Q: What does DFT-PBE give for Ge₁₁Si₄Sn in Pm, #6 (under biaxial strain of +1% in the (010) plane)?
A: The atomic volume is 24 A^3/atom.

Q: What does DFT-PBE give for LiNbO3 in P4/mbm?
A: The energy per atom referenced to the R3c structure is 105.2 meV per atom.

Q: What does DFT (LDA) give for O₄ScTa in I-4m2, #119?
A: The atomic volume is 13 A^3/atom.

Task: estimate the DFT-r2SCAN result for Ba in Im-3m.
Answer: Poisson's ratio (Voigt–Reuss–Hill average) 0.214, v_L (polycrystal) 2.192 km/s, aggregate shear-wave velocity V_S 1.322 km/s and Debye temperature derived from elastic moduli 108.3 K
Experiment gives it a Poisson's ratio of 0.28 (A2, 298 K), a longitudinal speed of sound of 2080 m/s, or 2.08 km/s (bcc, 293 K), a transverse speed of sound of 1.28 km/s and a Debye temperature of 110 K (low temperature).

Q: What does PET-MAD-S 1.6 (machine-learned potential) give for N₂ScTi in Pmmn, #59?
A: The lowest optical phonon frequency at Γ (imaginary shown as negative) is 214.0 cm^-1.

Task: estimate the DFT (LDA) result for IrMo₄Pt₃ in Pmm2, #25 (under biaxial strain of -2.25% in the (001) plane).
Answer: density of states within about 0.2 eV of the Fermi energy 0.542 states/eV per atom and half-trace of the in-plane stress tensor (compression negative) -16.73 GPa

Task: estimate the DFT-PBE result for AgCl in P6₃mc, #186.
Answer: total energy with respect to the NaCl-type structure -27.52 meV per atom

Q: What does DFT-PBEsol give for HfSi₈V₃ in Amm2, #38?
A: The E_form is -0.4 eV/atom.

Task: estimate the DFT (LDA) result for TaCo2 in Fd-3m (on the lattice of HfCo2).
Answer: maximum site-projected spin moment 0.330 Bohr magnetons

Q: What does PET-MAD-S 1.6 (machine-learned potential) give for InYAl4N6 in P3m1 (remark: without LO-TO splitting)?
A: The maximum zone-center phonon frequency (no LO-TO splitting) is 846 cm^-1.

Q: What does DFT-PBE give for Sr4MgTi3O10 in I4/mmm?
A: The density of states within about 0.4 eV of the Fermi energy is 0.271 states/eV per atom, the spin polarisation near the Fermi level is 18.05 % and the maximum site-projected spin moment is 0.380 Bohr magnetons.

Task: estimate the PBE+D3(BJ) result for Se₂Zr in P-3m1, #164.
Answer: bulk elastic modulus 36 GPa

Q: What does PET-OMAD-S (machine-learned potential) give for Na₄O₉P₂Ti in Cmme, #67 (sheared by +6.75% between the [010] and [100] axes)?
A: The strain energy is 3.696 meV per atom and the shear stress component is 1.639 GPa.

Q: What does WC give for W2MoSe9 in Cmmm?
A: The density of states within about 0.4 eV of the Fermi energy is 0.777 states/eV per atom.

Task: estimate the DFT-PBE result for NbVN2 in Pmm2 (-0.5% uniaxial strain along [100]).
Answer: computed E_gap 0.0 eV

Q: What does DFT-PBE give for K in Im-3m?
A: The bulk elastic modulus is 4 GPa.
As measured, K (Im-3m) has a bulk modulus of 3.1 GPa (bcc, 298 K).

Q: What does rev-vdW-DF2 give for SnCdSSe in Pm (-1.5% biaxial strain in the (001) plane)?
A: The cell parameter a is 4.076 Å, the lattice parameter b is 4.051 Å, the c is 11.46 Å, the crystallographic density D_x is 6.003 g/cm3, the mean NN distance is 2.769 Å and the minimum first-shell coordination distance d_min of S is 2.766 Å.

Q: What does RPBE give for Ni₂SeTe in P-4m2, #115?
A: The density of states within about 0.4 eV of the Fermi energy is 0.941 states/eV per atom.

Q: What does EAM (force field) give for CoCu3 in R-3m?
A: The lowest optical phonon frequency at Γ (imaginary shown as negative) is 77.95 cm^-1.

Q: What does DFT (LDA) give for Mo₄SeTe₇ in P3m1, #156 (under biaxial strain of +1% in the (0001) plane)?
A: The strain energy is 2.575 meV per atom and the half-trace of the in-plane stress tensor (compression negative) is 1.673 GPa.

Task: estimate the MACE-MPA-0 (machine-learned potential) result for AlO₃Y in R3m, #160.
Answer: lowest optical phonon frequency at Γ (imaginary shown as negative) 36.75 cm^-1

Task: estimate the PET-OMat-S (machine-learned potential) result for RuFe3C4 in R3.
Answer: c44 100.6 GPa, Poisson's ratio (Voigt–Reuss–Hill average) 0.257, v_L (polycrystal) 6.924 km/s, aggregate shear-wave velocity V_S 3.958 km/s and Debye temperature derived from elastic moduli 632.4 K

Q: What does SevenNet-0+D3(BJ) (machine-learned potential) give for InO₃Sc in C2/m, #12?
A: The atomic volume is 13 A^3/atom.

Q: What does DFT-PBE give for AgTa₃W₄ in Pm, #6 (+1% [010] uniaxial strain, lateral dimensions fixed)?
A: The density of states within about 0.2 eV of the Fermi energy is 0.715 states/eV per atom, the strain energy is 1.634 meV per atom and the axial stress under uniaxial loading (tensile positive) is 3.212 GPa.

Task: estimate the DFT-PBE result for Fe₃Tb₃Zn in Cmcm, #63.
Answer: cell parameter a 4.257 Å, lattice parameter b 10.05 Å and c 12.70 Å

Task: estimate the RPBE result for GaO₆Pb₂V in Pmm2, #25.
Answer: orientationally averaged effective hole mass (harmonic average) 0.578 m_e

Q: What does DFT-PBEsol give for hcp Mg in P63/mmc?
A: The atomic volume is 22 A^3/atom.
When it is measured, the volume is 23.24 Å³/atom (diffraction).

Q: What does DFT-r2SCAN give for CdZn9 in Amm2 (at 2.5 GPa)?
A: The cell parameter a is 4.415 Å, the lattice parameter b is 2.751 Å, the c is 23.98 Å, the crystallographic density D_x is 7.992 g/cm3, the mean NN distance is 2.685 Å and the minimum first-shell coordination distance d_min of Cd is 2.751 Å.

Q: What does PET-OMat-S (machine-learned potential) give for Sr2ZnWO6 in P21/c (-0.75% biaxial strain in the (001) plane)?
A: The strain energy is 0.729 meV per atom and the half-trace of the in-plane stress tensor (compression negative) is -1.187 GPa.

Q: What does PET-OMat-S (machine-learned potential) give for trigonal Te (uniaxial strain ε = -1.6% along [11-20]) (remark: doubtful: it relaxed to a cell whose proportions differ from the given one's by over 8%)?
A: The atomic volume is 35 A^3/atom.
In the lab, unstrained Te (P3121) shows a volume of 34.00 Å³/atom (diffraction).

Task: estimate the DFT-PBE result for Br₃Cl₃Cs₃KRb₂ in Cmm2, #35 (under biaxial strain of +2.4% in the (010) plane).
Answer: CBM effective mass 0.36 m_e

Q: What does DFT-r2SCAN give for Mo₃N₄Ta in P-3m1, #164?
A: The density of states within about 0.2 eV of the Fermi energy is 0.353 states/eV per atom.